Computed values

Task: estimate the TM result for Ge4I3Br5 (Cm, #8) (remark: doubtful).
Answer: harmonic mean of the directional hole effective masses 1.508 m₀

Q: What does MS0 give for Sc2AgSi2 (P4/mbm)?
A: The V/N is 18 Å³ per atom.

Q: What does DFT (LDA) give for Ba2HgGe (Fm-3m) (remark: without LO-TO splitting)?
A: The ω_max(Γ) is 105 1/cm.

Q: What does DSH give for K3HCl2 (P-3m1, #164) (cell parameters taken from Rb3HCl2)?
A: The theoretical Eg^dir is 7.122 eV.

Q: What does r²SCAN+rVV10 give for PdAu5 (Cmmm, #65)?
A: The electronic density of states near the Fermi level (within about 0.2 eV) is 0.294 states/eV per atom.

As measured, unstrained NiMn (Pm-3m) has a volume of 13.23 Å³/atom (diffraction).
Q: What does r²SCAN-L give for B2 NiMn (Pm-3m, #221) (+0.8% [110] uniaxial strain)?
A: The V/N is 12 Å³ per atom.

Q: What does DFT-r2SCAN give for CuF3 (R-3c) (+2.4% biaxial strain in the (10-10) plane, other dimensions held)?
A: The average nearest-neighbor distance is 1.859 Å, the distance from fluorine to the closest atom in its first coordination shell is 1.856 Å and the longest F bond length in the first coordination shell is 1.910 Å.

Task: estimate the DFT-r2SCAN result for NaTlIn2Cl4 (P2/m, #10).
Answer: lowest zone-centre optic mode frequency (negative when imaginary) -35.91 1/cm, ε∞ (isotropic average) 4.208 and static refractive index n(0) averaged over directions 2.051

Q: What does DFT-HSE06 give for MoRuIrO6 (P3m1, #156) (-0.5% (0001) biaxial strain)?
A: The electronic density of states near the Fermi level (within about 0.2 eV) is 0.159 states/eV per atom, the spin polarization near the Fermi level is 18.51 %, the largest on-site spin moment is 1.401 μ_B, the E_strained − E_unstrained is 0.905 meV atom⁻¹ and the ⟨σ∥⟩ (tension positive) is -3.134 GPa.

Task: estimate the PET-OMAD-S (machine-learned potential) result for SrAg2GaZn (Imm2, #44) (remark: doubtful: it relaxed to a cell whose proportions differ from the given one's by over 8%; without LO-TO splitting).
Answer: ω_max(Γ) 192 1/cm

Q: What does BEEF-vdW give for Ba2Pt3Ga (Pmm2, #25)?
A: The ΔEf is -0.8 eV per atom.

Q: What does PET-OMAD-S (machine-learned potential) give for GaAlIn2NAs3 (Pmm2, #25) (remark: without LO-TO splitting)?
A: The ω_max(Γ) is 485 1/cm.

Q: What does DFT-HSE06 give for YFe2GeSi (I4mm) (+0.75% biaxial strain in the (001) plane) (remark: doubtful: the run may have ended in a false, metastable or unconverged electronic or spin state)?
A: The V/N is 16 Å³ per atom.

Q: What does DFT-HSE06 give for LiPtGa (P63/mmc, #194)?
A: The V/N is 15 Å³ per atom.

Task: estimate the AM05 result for LaO2 (Fm-3m, #225).
Answer: theoretical energy gap 0.0 eV

Task: estimate the r²SCAN+rVV10 result for Hg4C4PN7 (P1, #1).
Answer: ΔEf 0.4 eV per atom